Simulation summary

Q: What does DFT (PBEsol) give for YAgAl in P-62m, No. 189 (in the YCuAl lattice)?
A: The ρ(300 K) is 26.1 uOhm cm.

Q: What does MVS give for beta-strontium aluminate in P6₃22, No. 182?
A: The computed band gap is 4.46 eV.
When SrAl2O4 (P21) is measured, the optical gap is 6.5 eV (onset of fundamental absorption in VUV spectra).

Task: estimate the hybrid DFT (HSE06) result for ordered CdAs₁.₂₅P₀.₇₅ in P2, No. 3.
Answer: computed band gap 1.14 eV

Q: What does DFT (PBEsol) give for hexagonal Ni₃Sn (biaxial ε_∥ = -0.8%, (10-10) plane)?
A: The DOS near E_F (about ±0.2 eV) is 0.580 states/eV per atom, the elastic strain energy is 1.670 meV/atom and the mean in-plane stress (negative in compression) is -2.753 GPa.

Q: What does DFT (r2SCAN) give for MgCO₃ (magnesium carbonate) in P321, No. 150 (+1% strain applied along the [0001] axis)?
A: The volume per atom is 9.4 Å^3/atom.
When unstrained MgCO3 (R-3c) is measured, the volume is 9.31 Å³/atom (297 K, diffraction).

Task: estimate the DFT (PBEsol) result for TaRh in P4/mmm.
Answer: compression modulus 261 GPa

Q: What does hybrid DFT (HSE06) give for pyrite-type zinc peroxide (biaxial ε_∥ = +2%, (001) plane)?
A: The lowest q = 0 optical phonon frequency ν_opt (minus sign if imaginary) is 126.9 cm^-1.

Q: What does DFT (r2SCAN) give for MgCdZn2Te2S2 in P2?
A: The orientationally averaged electronic relative permittivity ε_r,∞ is 6.105 and the n_avg (long-wavelength limit, mean over directions) is 2.471.

Task: estimate the hybrid DFT (HSE06) result for Sc₃Zn₂Ga in P-3m1, No. 164.
Answer: computed band gap 0.00 eV

Q: What does DFT (r2SCAN) give for LaCu4Ga in Cmmm?
A: The E_f is -0.28 eV atom⁻¹.

Q: What does hybrid DFT (HSE06) give for MnNi₇ in Fm-3m, No. 225?
A: The lowest q = 0 optical phonon frequency ν_opt (minus sign if imaginary) is 133.2 cm^-1.

Q: What does rMS-RPBEl give for Rh4Sn3Pb5 in P-43m (+1.2% uniaxial strain along [110])?
A: The volume per atom is 23.2 Å^3/atom.